First-principles data

TaNiPd2 (space group No. 139) by r²SCAN → reflectance (450 nm) 59 %, reflectance (550 nm) 57 %, reflectance (633 nm) 55 %, reflectance (650 nm) 54 %
CoBO3 (space group R-3c) by r2SCAN+U → hole mass (in the ab plane) 3.0 m_e, hole mass (along c) 1.1 m_e
MnPt6Zn (space group P4/mmm) by r²SCAN → permittivity at 633 nm (ε1) -4.9, permittivity at 633 nm (ε2) 24
Ni2Pd5Cu (space group I4/mmm) by r²SCAN → states at the Fermi level per eV per atom of its element (Ni 3d) 1.04, states at the Fermi level per eV per atom of its element (Pd 4d) 0.51, states at the Fermi level per eV per atom of its element (Cu 3d) 0.22
La4UN5 (space group No. 79) by r²SCAN → nearest neighbours (U–N) 2.26 Å, nearest neighbours (La–N) 2.58 Å
MnNi14Cu (space group No. 123) by r²SCAN → site moments (Mn) 3.51 μB
CsNa2Si17 (space group Fd-3m) by r²SCAN → interband ε2 (3 eV) 8.5, interband ε2 (5 eV) 14
Ca2Pt4Ga3Si (space group P-4m2) by r²SCAN → volume 18.3 Å³/atom
LiBiIn4S8 (space group R3m) by HSE06 → calculated band gap 0.73 eV
SrCaAuSn (space group F-43m), 197Au Mössbauer spectrum by r²SCAN → quadrupole splitting (Au) 0.00 mm/s
LiCuMn2O6 (space group No. 8) by r2SCAN+U → electron mass (along b) 1.2 m_e, electron mass (along a) 1.3 m_e
Cs3Tl(SO4)2 (space group No. 164) by r²SCAN → electrons per atom (filled shells, S 3p) 1.2, band centre from the valence band top (filled shells, S 3p) -5.68 eV, electrons per atom (filled shells, O 2p) 5.0, band centre from the valence band top (filled shells, O 2p) -2.42 eV
Na7O2I3 (space group No. 139) by r²SCAN → volume 22.8 Å³/atom
Sr2Pd5Sn3 (space group Ibam) by r²SCAN → states at Fermi level with spin-orbit coupling 0.40 per eV per atom
CsTlRhCl6 (space group P312) by r2SCAN+rVV10 → volume 33.4 Å³/atom
RbMgAuS2 (space group No. 67) by r2SCAN+rVV10 shifted to the HSE06 gap → onset of direct absorption at 1 per μm 3.16 eV, calculated onset above band gap 0.21 eV, onset of direct absorption at 10 per μm 3.87 eV, direct absorption at 589 nm 0.00 per μm, efficiency of an ideal solar cell 0.5 μm thick by direct absorption 3.2 %
CuPdCl6 (space group No. 12) by r2SCAN+rVV10 → nearest neighbours (Cu–Cl) 2.29 Å, nearest neighbours (Pd–Cl) 2.33 Å
KFe2O4(O2) (space group No. 2) by r2SCAN+U → hole mass (at 6° from a) 5.8 m_e, hole mass (at 20° from [011]) 11 m_e, hole mass (at 4° from [01−1]) 20 m_e
CuGe2SiP4 (space group No. 121) by r²SCAN → nearest neighbours (Cu–P) 2.26 Å, nearest neighbours (Si–P) 2.26 Å, nearest neighbours (Ge–P) 2.38 Å
RbLiWS4 (space group P21/m) by r2SCAN+rVV10 → formation energy -1.04 eV/atom
Cs3NaHg2F8 (space group No. 164) by r²SCAN → formation energy -2.33 eV/atom
CsLiSe (space group No. 129) by r2SCAN+rVV10 shifted to the HSE06 gap → onset of direct absorption at 1 per μm 3.31 eV, calculated onset above band gap 0.03 eV, onset of direct absorption at 10 per μm 4.25 eV, direct absorption at 589 nm 0.00 per μm, efficiency of an ideal solar cell 0.5 μm thick by direct absorption 1.8 %
RuRhAl2 (space group P4/mmm) by r²SCAN → plasma frequency 6.18 eV, rms Fermi velocity 8.31 ×10⁵ m/s, resistivity times mean free path 11.1 ×10⁻¹⁶ Ω m², lowest plasma frequency 5.97 eV, highest plasma frequency 6.28 eV, resistivity times mean free path along best axis 11.0 ×10⁻¹⁶ Ω m²
Ag2O (space group No. 72) by r²SCAN → volume 16.5 Å³/atom [measured: Ag2O (Pn-3m): volume = 17.98 Å³/atom (diffraction)]
BaGd2ZnO5 (space group No. 62) by r²SCAN → log moment slope with log volume 0.02, hydrostatic bulk modulus 133 GPa
K3FeV2O8 (space group No. 164) by r2SCAN+U → magnetic moment 0.36 μB/atom
TiFe3 (space group No. 63) by r²SCAN → site moments (Ti) -0.98 μB
Sr3Fe3NbSi2O14 (space group P321) by r2SCAN+U → hole mass (in the ab plane) 7.0 m_e, hole mass (along c) 3.7 m_e
Nb2W (space group No. 69) by r²SCAN → permittivity at 633 nm (ε1) -3.3, permittivity at 633 nm (ε2) 24
Mg6RhGa2 (space group No. 189) by r²SCAN → formation energy -0.26 eV/atom
ScMgZn6 (space group Amm2) by r²SCAN → mean Bader charge (Sc) 1.45 e, mean Bader charge (Mg) 1.56 e, mean Bader charge (Zn) -0.50 e
Cs2P2S6 (space group No. 71) by r2SCAN+rVV10 → hole mass (along a) 0.84 m_e, hole mass (along c) 1.9 m_e, hole mass (along b) 9.1 m_e